Calculations on c-boron arsenide with r²SCANh yield a calculated E_g of 1.84 eV. When it is measured, the band gap is 1.82 eV (zincblende).
Calculations on CuAlSnSe4 (space group I-4) with r²SCANh yield a calculated E_g of 1.67 eV. Experiment gives CuAlSnSe4 (tetragonal) a band gap of 1.9 eV.
Calculations on BiCaO5Ta (space group Pbca) with DFT-HSE06 yield a calculated E_g of 4.37 eV.
Calculations on MnNb (space group Pm-3m) with DFT-r2SCAN yield a calculated E_g of 0.00 eV.
With DD-r²SCANH, we obtain for geikielite (magnesium titanate) (space group R-3) a calculated E_g of 6.18 eV. When it is measured, the band gap is 3.7 eV (298 K).
With DFT-HSE06, we obtain for rock-salt PbTe (space group Fm-3m) a calculated E_g of 1.15 eV. When it is measured, the band gap is 0.31 eV (rock salt, 300 K).
With DD-r²SCANH with spin-orbit coupling, we obtain for ilmenite-type calcium stannate a calculated E_g of 6.17 eV. In the lab, it shows a band gap of 4.4 eV (powder, optical absorption).
Calculations on AlK2NaP2 (space group Ibam) with DFT-HSE06 yield a calculated E_g of 2.35 eV.
With DFT-r2SCAN, we obtain for Na6OTe2 (space group Fm-3m) a calculated E_g of 1.28 eV.
Calculations on O2Pb3Sr9 (space group P-3m1) with DFT-HSE06 (remark: without spin-orbit coupling) yield a calculated E_g of 0.33 eV.
Calculations on Au2SbS2 (space group C2/m) with DFT-r2SCAN yield a calculated E_g of 1.01 eV.
Calculations on InScSe2 (space group R-3m) with DFT-HSE06 yield a calculated E_g of 0.48 eV.
With DFT-HSE06, we obtain for rutile magnesium fluoride (space group P4_2/mnm) a calculated E_g of 9.47 eV. In experiments on MgF2 (P42/mnm), the optical gap is 11.8 eV (single crystal, approximate one-photon absorption edge).
Calculations on LaNi3Si2 (space group P6_3/mmc) with DFT-r2SCAN yield a calculated E_g of 0.00 eV.
With DFT-r2SCAN, we obtain for Ga6Se7 (space group P2_1/m) a calculated E_g of 0.96 eV.
Calculations on AgCu2TaTe4 (space group I-4) (no spin) with r²SCAN+rVV10 yield a calculated E_g of 0.26 eV.
With DFT-HSE06, we obtain for CsO3Pd2 (space group R-3m) a calculated E_g of 2.07 eV.
Calculations on Bi4Sb3Te (space group Pm) with r²SCAN+rVV10 yield a calculated E_g of 0.00 eV.
Calculations on Zn2TiO4 (space group P4322) with DD-r²SCANH with spin-orbit coupling yield a calculated E_g of 4.81 eV. In experiments on Zn2TiO4 (cubic inverse spinel, Fd-3m), the optical gap is 3.56 eV (direct Tauc plot, phase assigned within multiphase powder, diffuse reflectance Tauc plot).
Calculations on Y2InSn3 (space group Amm2) with DFT-r2SCAN yield a calculated E_g of 0.00 eV.
With DFT-HSE06, we obtain for Eu2GeS4 (space group P2_1) a calculated E_g of 2.00 eV.
With DFT-r2SCAN, we obtain for SrPd4P2 (space group P42/mnm) a calculated E_g of 0.00 eV.
Calculations on SbSiTe3 (space group R-3) with DFT-HSE06 yield a calculated E_g of 0.76 eV. Experimentally, it has a band gap of 0.6 eV (powder, optical absorption edge).
With DD-RSH-CAM with spin-orbit coupling, we obtain for LiSrAs (space group Pnma) a calculated E_g of 1.81 eV.
With DFT-HSE06, we obtain for Pt3Se4 (space group P2/m) a calculated E_g of 0.00 eV.
With r²SCAN+rVV10, we obtain for CaGa2O8Si2 (space group P-1) a calculated E_g of 4.76 eV.
Calculations on cubic double perovskite barium magnesium rhenium oxide with DFT-r2SCAN yield a calculated E_g of 0.00 eV.
Calculations on H-phase AlNTi2 with DFT-r2SCAN yield a calculated E_g of 0.00 eV. In experiments on it, the band gap is 0 eV (MAX phase, a metal, no gap).
Calculations on CuOSeY (space group P4/nmm) with DFT-HSE06 yield a calculated E_g of 2.40 eV. Experiment gives it an optical gap of 2.58 eV (tetragonal, powder, direct, diffuse reflection).
With DFT-r2SCAN, we obtain for NSc2Zn (space group P6_3/mmc) a calculated E_g of 0.00 eV.
With optB86b-vdW, we obtain for Ag2C2CaO6 (space group P-1) a calculated E_g of 1.62 eV.
With DFT-HSE06, we obtain for wurtzite MgTe (space group P63mc) a calculated E_g of 3.38 eV. Experiment gives MgTe (P63mc) a band gap of 3.49 eV (β, wurtzite, direct).